{"formula": "niobium arsenide", "sg": "I4_1md", "xc": "PBE", "V/N [Å^3/atom]": 17.7, "measured": "volume = 17.39 Å³/atom (diffraction)"}
{"formula": "Ni4GeSi3", "sg": "R3", "case": "-1% biaxial strain in the (11-20) plane", "xc": "r²SCAN", "V/N [Å^3/atom]": 11.4}
{"formula": "B2 AlRu", "sg": "Pm-3m", "xc": "r²SCAN", "V/N [Å^3/atom]": 13.3, "measured": "volume = 13.39 Å³/atom (diffraction)"}
{"formula": "SrMgDySbO6", "sg": "F-43m", "xc": "SevenNet-0 (machine-learned potential)", "V/N [Å^3/atom]": 14.4}
{"formula": "rhombohedral perovskite potassium niobium oxide", "xc": "LDA", "V/N [Å^3/atom]": 12.4, "measured": "KNbO3 (P4mm): volume = 12.98 Å³/atom (diffraction)"}
{"formula": "WMo3Se7Te", "sg": "P3m1", "xc": "GFN1-xTB (tight binding)", "V/N [Å^3/atom]": 19.6}
{"formula": "PbAl2SnO6", "sg": "I-42m", "xc": "r²SCAN", "V/N [Å^3/atom]": 10.5}
{"formula": "Al4P3As", "sg": "Amm2", "case": "-2.4% biaxial strain in the (001) plane", "xc": "PET-OMat-S (machine-learned potential)", "V/N [Å^3/atom]": 21.0}
{"formula": "Zr2Ni", "sg": "I4/mcm", "case": "biaxial ε∥ = +2.4%, (001) plane", "xc": "SCAN", "V/N [Å^3/atom]": 18.5, "measured": "unstrained Zr2Ni (I4/mcm): volume = 18.32 Å³/atom (diffraction)"}
{"formula": "PtPdNi4", "sg": "R-3m", "xc": "EAM (force field)", "V/N [Å^3/atom]": 13.3}
{"formula": "ordered MoS0.25Se1.75", "sg": "Cm", "case": "at 2 GPa", "xc": "PET-OMAD-S+D3(BJ) (machine-learned potential)", "V/N [Å^3/atom]": 17.9}
{"formula": "Dy2Co2In3", "sg": "Pnma", "xc": "PBE", "V/N [Å^3/atom]": 20.6}
{"formula": "Ni3Sn", "sg": "R-3m", "xc": "PET-OMat-S (machine-learned potential)", "V/N [Å^3/atom]": 14.1, "measured": "Ni3Sn (Fm-3m): volume = 13.37 Å³/atom (diffraction)"}
{"formula": "CuAl3", "sg": "I4/mmm", "xc": "PBE", "V/N [Å^3/atom]": 15.2}
{"formula": "CdSnSiGeO7", "sg": "P1", "case": "+2.4% uniaxial strain along [010]", "xc": "PET-OMAD-S (machine-learned potential)", "V/N [Å^3/atom]": 12.6}
{"formula": "MgZnO2", "sg": "Pmn21", "xc": "PBE", "V/N [Å^3/atom]": 12.8}
{"formula": "ZrSi7C8", "sg": "P3m1", "xc": "GFN1-xTB (tight binding)", "V/N [Å^3/atom]": 12.0}
{"formula": "Cu4Cl3Br", "sg": "P4/mmm", "xc": "SevenNet-0 (machine-learned potential)", "V/N [Å^3/atom]": 17.1}
{"formula": "ordered In0.5Al1.5S3", "sg": "Cm", "xc": "MACE-MPA-0 (machine-learned potential)", "V/N [Å^3/atom]": 20.6}
{"formula": "Y3InN4", "sg": "Pm-3m", "xc": "LDA", "V/N [Å^3/atom]": 13.7}
{"formula": "In2GaAl2P5", "sg": "Cm", "xc": "PBEsol", "V/N [Å^3/atom]": 22.2}
{"formula": "MgSnAs2", "sg": "Ima2", "xc": "PBEsol", "V/N [Å^3/atom]": 22.5}
{"formula": "rock-salt ZrC", "sg": "Fm-3m", "xc": "PBE", "V/N [Å^3/atom]": 13.1, "measured": "volume = 12.98 Å³/atom (298 K, diffraction)"}
{"formula": "RbAuO2", "sg": "Cmcm", "case": "biaxial ε∥ = +1.6%, (001) plane", "xc": "PET-OMAD-S (machine-learned potential)", "V/N [Å^3/atom]": 22.3, "measured": "unstrained RbAuO2 (Cmcm): volume = 20.89 Å³/atom (diffraction)"}